{"compound": "B20 CoGe", "space_group": "P2₁3", "method": "r²SCAN", "ΔEf [eV/atom]": -0.02}
{"compound": "α-Si₃N₄", "space_group": "P31c", "method": "r²SCAN", "frequency of the most intense IR-active phonon from 770 to 1250 cm⁻¹ [1/cm]": 848, "strength of the most intense infrared absorption line from 770 to 1250 cm⁻¹, normalised to the whole-spectrum total [%]": 27, "maximum IR mode intensity (770–1250 cm⁻¹) [km/mol per formula unit]": 2463, "total IR intensity per unit volume between 770 and 1250 cm⁻¹ [km/mol per Å³]": 110.23}
{"compound": "LaNiRh₂B₂", "space_group": "Cmmm", "method": "r²SCAN", "ΔEf [eV/atom]": -0.62}
{"compound": "NbO(PO4)", "space_group": "P4/n", "method": "r²SCAN+rVV10", "mean atomic volume [A^3/atom]": 11.8, "experimental value": "volume 11.97 Å³/atom (298 K, diffraction)"}
{"compound": "PbGeP2Se6", "space_group": "P21", "method": "r²SCAN", "largest e33 over all crystal orientations [C m⁻²]": 0.75, "largest transverse piezoelectric stress coefficient e31,f of a film clamped in plane [C m⁻²]": 0.52, "largest ratio of the squared effective piezoelectric coefficient e31,f to the absolute permittivity [GPa]": 1.1}
{"compound": "LiTh₃AsO₅", "space_group": "R3̄m", "method": "r²SCAN", "mean atomic volume [A^3/atom]": 15.6}
{"compound": "Zr3Fe8Sn", "space_group": "P-4m2", "method": "r²SCAN", "transport spin polarization [%]": 17, "smallest principal plasma frequency [eV]": 2.07, "ωp (maximum over directions) [eV]": 2.13, "ρλ product [10⁻¹⁶ Ω m²]": 31.2, "best-axis resistivity scaling figure of merit ρ0 × λ [10⁻¹⁶ Ω m²]": 30.7, "ρ × λ (worst-case axis) [10⁻¹⁶ Ω m²]": 31.5}
{"compound": "HfS3", "space_group": "P21/m", "method": "a calculation of effective masses (r²SCAN on HSE06+D3's structure, without spin-orbit coupling)", "hole effective mass in the lightest direction [m0]": 0.37, "effective hole mass mh* along the direction of largest mass [m0]": 3.25, "vertical energy spacing from the valence band edge to the next band below [eV]": 0.24, "minimum energy separation to the next conduction band for states near the CBM [eV]": 0.68, "minimum splitting between the top two valence bands near the VBM [eV]": 0.03, "energy separation between the CBM and the opposite-spin conduction band edge [eV]": 0.00}
{"compound": "1T-TiTe₂", "method": "r²SCAN+rVV10", "integrated solar absorptance A_sol of an optically flat surface [%]": 55, "localised surface plasmon Q factor (−ε1/ε2) for 633 nm light": 0.00, "reflectance R at λ = 633 nm [%]": 33, "luminous transmittance in daylight (10 nm film) [%]": 44, "absolute reflectance anisotropy between polarizations at 633 nm [points]": 0, "⟨ε2^inter⟩ (λ = 800–2500 nm)": 21.7}
{"compound": "NaYGeSe4", "space_group": "P21/m", "method": "r²SCAN", "calculated minimum direct band gap [eV]": 1.46}
{"compound": "Au2P3", "space_group": "C2/m", "method": "r²SCAN", "mean atomic volume [A^3/atom]": 19.2, "experimental value": "volume 18.77 Å³/atom (diffraction)"}
{"compound": "BiThTe", "space_group": "P4/nmm", "method": "r²SCAN", "integrated solar absorptance A_sol of an optically flat surface [%]": 52, "localised surface plasmon Q factor (−ε1/ε2) for 633 nm light": 0.00, "reflectance R at λ = 633 nm [%]": 35, "absolute reflectance anisotropy between polarizations at 633 nm [points]": 9}
{"compound": "MgZrS2", "space_group": "P63/mmc", "method": "r²SCAN", "ε(0)": 16.3}
{"compound": "NbCrSi", "space_group": "P-62m", "method": "r²SCAN", "mean atomic volume [A^3/atom]": 14.7}
{"compound": "K₃BaMgSn", "space_group": "P3m1", "method": "r²SCAN", "calculated E_gap [eV]": 0.00}
{"compound": "ZnCl₂", "space_group": "I4/mcm", "method": "HSE", "calculated E_gap [eV]": 5.71}
{"compound": "Sr2GeSe4", "space_group": "P21", "method": "r²SCAN+rVV10", "mean atomic volume [A^3/atom]": 28.4, "experimental value": "Sr2GeSe4 (Ama2): volume 28.70 Å³/atom (diffraction)"}
{"compound": "Sr₂AsH", "space_group": "R3̄m", "method": "r²SCAN", "magnetic moment [μB/atom]": 0.00}
{"compound": "Sr₂GeO₄", "space_group": "Pna2₁", "method": "r²SCAN", "ε(0)": 12.5}
{"compound": "Ca2C", "space_group": "P4/mmm", "method": "r²SCAN", "density [g/cm³]": 1.80, "energy relative to the most stable decomposition products [meV/atom]": 87, "atomization energy per atom [eV/atom]": 4.00, "density of states at the Fermi energy [per eV per atom]": 0.85}
{"compound": "TiBeSi", "space_group": "P63/mmc", "method": "r²SCAN", "r2SCAN electron-phonon resistivity at 300 K in the lowest-resistivity direction [μΩ-cm]": 10.58, "resistivity anisotropy ρ_max/ρ_min (r2SCAN)": 1.42, "phonon-limited electrical resistivity at 77 K from the Ziman formula [μΩ-cm]": 0.97, "phonon-limited (1/ρ)(dρ/dT) at T = 300 K from r2SCAN [% per K]": 0.44, "r2SCAN Drude scattering time τ at 300 K [fs]": 32.7, "ħω_p (r²SCAN) [eV]": 3.37}
{"compound": "NdTc₄Si₂", "space_group": "Cmmm", "method": "r²SCAN", "remark": "4f moments left out", "magnetic moment [μB/atom]": 0.00}
{"compound": "MgSnN2", "space_group": "P-4m2", "method": "HSE", "ΔEf [eV/atom]": -0.33}
{"compound": "SnSe", "space_group": "Pmn2₁", "method": "r²SCAN", "electron DOS mass [m0]": 0.55, "electron effective mass in the lightest direction [m0]": 0.25, "effective electron mass mn* in the direction of largest mass [m0]": 0.35, "energy separation to the next conduction band at the CBM [eV]": 0.50, "density of states effective mass of holes mdh [m0]": 1.57, "hole effective mass in the lightest direction [m0]": 0.39, "experimental value": "SnSe (orthorhombic, distorted NaCl, Pnma): hole mass 0.15 m_e"}
{"compound": "K₃BP₂", "space_group": "P2₁/c", "method": "r²SCAN+rVV10", "pressure coefficient of the mean refractive index [10⁻³ per GPa]": 25.39, "largest longitudinal-mode acousto-optic figure of merit [10⁻¹⁵ s³/kg]": 49.8, "Brillouin figure (n⁷p²/ρv)_max [10⁻⁹ m² s/kg]": 1271.8}
{"compound": "Tl₂MgS₂", "space_group": "P3̄m1", "method": "DD-r²SCANH with spin-orbit coupling", "calculated E_gap [eV]": 1.60}
{"compound": "SbSeBr", "space_group": "F-43m", "method": "HSE", "calculated E_gap [eV]": 1.84, "experimental value": "SbSeBr (SbSI type, Pnma): band gap 1.84 eV"}
{"compound": "RbZnSb", "space_group": "P63/mmc", "method": "HSE", "calculated minimum direct band gap [eV]": 1.27}
{"compound": "PdZr₃S₆", "space_group": "P31m", "method": "r²SCAN", "electronic part of the relative permittivity (εel)": 10.65, "min. optical phonon freq. [1/cm]": 88, "highest zone-centre phonon wavenumber with the longitudinal-optical (LO) correction [1/cm]": 395, "largest principal refractive index": 3.43, "average Born effective charge of Pd [e]": -1.45}
{"compound": "Sr2AgPI2", "space_group": "P63/mmc", "method": "an independent-particle absorption spectrum (r²SCAN+rVV10, shifted to HSE06's gap)", "birefringence (λ = 589 nm)": 0.315, "refractive index at a wavelength of 589 nm": 2.57, "calculated absorption onset offset E_onset − Eg [eV]": 0.00}
{"compound": "YRhH₃", "space_group": "Pm3̄m", "method": "GGA-PBE", "mean atomic volume [A^3/atom]": 9.8}
{"compound": "In₄Se₅", "space_group": "Pm", "method": "r²SCAN", "calculated minimum direct band gap [eV]": 1.22}